DFT results

SnSeTe, free-standing 2D crystal, +2.4% biaxial strain in its plane / DFT (LDA) (remark: without LO-TO splitting) / highest zone-center phonon: 213 cm-1
CoPdBiAs (Pmm2) / SevenNet-l3i5 (machine-learned potential) (remark: without LO-TO splitting) / highest zone-center phonon: 306 cm-1
TaSi2C2Sn (Imm2) / MACE-MPA-0 (machine-learned potential) (remark: without LO-TO splitting) / highest zone-center phonon: 665 cm-1
wurtzite cuprous chloride (P6_3mc), +1% biaxial strain in the (0001) plane, other dimensions held / PW91 (remark: without LO-TO splitting) / highest zone-center phonon: 237 cm-1 [measured: unstrained CuCl (F-43m): highest zone-centre phonon 173 cm⁻¹ (single crystal, 80 K, Raman)]
AuGa2AlP4 (Pm) / PET-OMat-S (machine-learned potential) (remark: without LO-TO splitting) / highest zone-center phonon: 419 cm-1
MgZnF4 (Cmmm), +4.5% shear strain between [010] and [001] / DFT-PBE (remark: without LO-TO splitting) / highest zone-center phonon: 493 cm-1
LaScAl2O6 (P2_1/c) / DFT-PBEsol (remark: without LO-TO splitting) / highest zone-center phonon: 865 cm-1
ordered Ge0.75Si0.25 (P3m1), +2.4% biaxial strain in the (0001) plane, other dimensions held / MACE-MPA-0 (machine-learned potential) (remark: without LO-TO splitting) / highest zone-center phonon: 311 cm-1